Calculated properties

GGA-PBEsol predicts that Ti [P6/mmm] has a volume of 16 Å³/atom. Experimentally, Ti (P63/mmc) has a volume of 17.66 Å³/atom (diffraction).

r²SCAN+rVV10 predicts that tetragonal MnPd$_9$Ta$_2$ [P4/mmm, No. 123] has a volume of 15 Å³/atom.

GGA-PBEsol gives monoclinic C$_3$Ta$_2$W$_2$ [C2/m, No. 12] a volume of 12 Å³/atom.

r²SCAN+rVV10 gives Ba2CoNaN [P4/mmm] a volume of 25 Å³/atom.

r²SCAN predicts that orthorhombic CN$_2$Ni [Cmcm, No. 63] has a volume of 10 Å³/atom. As measured, CN2Ni (P63/mmc) has a volume of 9.98 Å³/atom (293 K, diffraction).

PET-OMat-S (machine-learned potential) predicts that CsHgAlCl6 [P312] has a volume of 33 Å³/atom.

SevenNet-0 (machine-learned potential) gives orthorhombic Ir$_3$Pt$_4$ [Imm2, No. 44] a volume of 15 Å³/atom.

GGA-PBEsol gives hexagonal CaSb [P6$_3$/mmc, No. 194] (+4.5% (0001) biaxial strain) (remark: doubtful: the k-mesh, or the interpolation on it, may be too coarse) a volume of 34 Å³/atom.

GGA-PBEsol predicts that WO3 [Pbcn] has a volume of 14 Å³/atom. In experiments on WO3 (P21/c), the volume is 13.22 Å³/atom (diffraction).

HSE gives orthorhombic Ge$_4$Hf$_2$Ni$_4$Si [Immm, No. 71] a volume of 15 Å³/atom.

GGA-PBEsol predicts that La3Pd4Cu4 [Immm] has a volume of 19 Å³/atom.

MS0 predicts that hexagonal NTa [P6$_3$/mmc, No. 194] (under 1.5 GPa pressure) has a volume of 11 Å³/atom. In experiments on NTa (P63/mmc) at ambient pressure, the volume is 9.89 Å³/atom (diffraction).

GGA-PBEsol predicts that orthorhombic MgSe$_2$Sn$_2$Te [Fmm2, No. 42] has a volume of 26 Å³/atom.

SevenNet-l3i5 (machine-learned potential) gives cubic Lu$_4$NO$_3$ [Pm-3m, No. 221] a volume of 13 Å³/atom.

GGA-PBEsol gives Ni2GeSi [P4/nmm] (-3% biaxial strain in the (001) plane) a volume of 12 Å³/atom.

HSE predicts that LaYbSe2S [Cmc21] has a volume of 26 Å³/atom.